Simulation summary

NbSi2C3 [I-4m2], uniaxially strained by -1% along [001] by DFT-r2SCAN => average lateral strain 0.336 %
Hf3Se5Te, 2D form, uniaxially strained by +1.6% along a shortest lattice vector by DFT-PBE => total energy per atom referenced to zero strain 2.014 meV/atom, uniaxial stress (tension positive) 0.983 N/m
Sn2TiSiO8 [P3m1], pressure: 3 GPa by PBE+U => conduction-band effective mass 0.83 m_0
L12 Pt3Sn [Pm-3m], at 5 GPa by MACE-MPA-0 (machine-learned potential) => volume per atom 16 Å3/atom [expt.: Pt3Sn (Pm-3m) at ambient pressure: volume 16.00 Å³/atom (diffraction)]